Experiment gives CeVO3 (Pnma) a volume of 11.87 Å³/atom (diffraction). r2SCAN gives perovskite CeVO3 (Pnma, orthorhombic) a mean atomic volume of 11.9 Å³/atom. AFQMC on cohesion (with the RPA's size correction) predicts that HgBeSe2 (I-42d, tetragonal) has an AFQMC cohesive energy of 2.93 eV/atom and a relative correlation contribution to the cohesive energy of 41.5 %. In experiments on Mn3Ga (I4/mmm), the ordered moment is 2 μB (powder, for Mn, neutron diffraction). In experiments on Mn3Ga (cubic D0_3, Fm-3m), the saturation magnetisation is 0.113 T (film, 300 K, on V-buffered MgO, possible atomic disorder). r2SCAN predicts that Mn3Ga (Fm-3m) has a maximum local moment m_max of 3.78 Bohr magnetons, a magnetic polarization J of 0.76 T, a magnitude of the spin polarisation P at the Fermi energy of 2 % and an energy gain of the FM state over the most stable alternative spin configuration of -190 meV per magnetic atom. r2SCAN predicts that MgCoGa2 (P2_1/c, monoclinic) (remark: the magnetic order is undecided) has a maximum local moment m_max of 0.18 Bohr magnetons, a magnetic polarization J of 0.00 T, a magnitude of the spin polarisation P at the Fermi energy of 0.00 % and an energy gain of the FM state over the most stable alternative spin configuration of 0.0 meV per magnetic atom. r2SCAN gives MnRu2Al3 (P4/mmm, tetragonal) a maximum local moment m_max of 3.62 Bohr magnetons, a magnetic polarization J of 0.00 T, a magnitude of the spin polarisation P at the Fermi energy of 0.00 % and an energy gain of the FM state over the most stable alternative spin configuration of -75 meV per magnetic atom. r2SCAN gives TlAsO2 (Pbcm, orthorhombic) a theoretical energy gap of 2.84 eV. In the lab, Cr3GeN (P-421m) shows a volume of 11.59 Å³/atom (diffraction). PBEsol gives Cr3GeN (P-42_1m, tetragonal) a mean atomic volume of 10.8 Å³/atom. r2SCAN predicts that the (101) face of MgBeSe2 (I-42d, tetragonal) has a γ_surf of 0.65 J m⁻². r2SCAN predicts that Rb3Ga2As2 (Immm, orthorhombic) has a theoretical energy gap of 0.00 eV. the RPA on formation and cohesion (on r2SCAN's orbitals) predicts that C3N4 (P6_3/m, hexagonal) has a RPA atomization energy per atom of 5.18 eV/atom and an ACFDT-RPA formation energy of 0.59 eV/atom. In experiments on KZnF3 (Pm-3m), the density is 4.024 g/cm³ (cubic perovskite, 295 K, X-ray density). r2SCAN gives perovskite KZnF3 (Pm-3m, cubic) a density of 4.05 g/cm³, an energy above the lowest-energy combination of other phases of -22 meV/atom and an E_coh of 3.83 eV/atom. HSE06 fit to orders, Monte Carlo gives TlCuMnS2 (I-4m2) (transition: Néel) a T_N (HSE06, fit to magnetic configurations) of 203 K. Experimentally, FeSi (P213) has a formation enthalpy of -76.9 kJ/mol (298 K). r2SCAN gives FeSi (Pm-3m, cubic) a formation energy from the elements of -0.27 eV/atom. r2SCAN+U predicts that FeAsO3 (Pnma, orthorhombic) has a formation energy from the elements of -1.40 eV/atom. AMSET (on r2SCAN's bands) gives PbZrS3 (Pnma, orthorhombic) a μ_n in the cell of 15.5 cm²/Vs and a hole mobility μ_p in the solar cell of 14.2 cm²/Vs. r2SCAN predicts that Ba3In(BO3)3 (R-3) has a density of 5.27 g/cm³, an energy above the lowest-energy combination of other phases of -32 meV/atom and an E_coh of 6.12 eV/atom.